compound	symmetry	case	measured	method	result
9R Li	-	+1.12% shear strain between [11-20] and [0001]	unstrained Li (Im-3m): plasma energy = 6.4 eV (Drude fit to optical data)	LDA	average DOS within approximately ±0.2 eV of the Fermi level 0.488 states/eV per atom; average Fermi velocity 7.611 10⁵ m/s; intraband plasma frequency ω$_{p}$ (isotropic average) 6.636 eV; directionally averaged resistivity–mean free path product 9.189 10⁻¹⁶ Ω m²; strain energy E$_{s}$ 0.056 meV/atom; shearing stress (τ) 0.076 GPa
YAl$_{2}$Si$_{2}$	P$\bar{3}$m1	-	-	PBEsol	average DOS within approximately ±0.2 eV of the Fermi level 0.321 states/eV per atom; intraband plasma frequency ω$_{p}$ (isotropic average) 4.680 eV; intraband plasma frequency ω$_{p}$ (E ∥ ab) 5.604 eV; Drude plasma energy ħω_p along the c axis 1.707 eV; directionally averaged resistivity–mean free path product 17.18 10⁻¹⁶ Ω m²; basal-plane resistivity scaling figure of merit (ρ$_{0λ}$) 12.19 10⁻¹⁶ Ω m²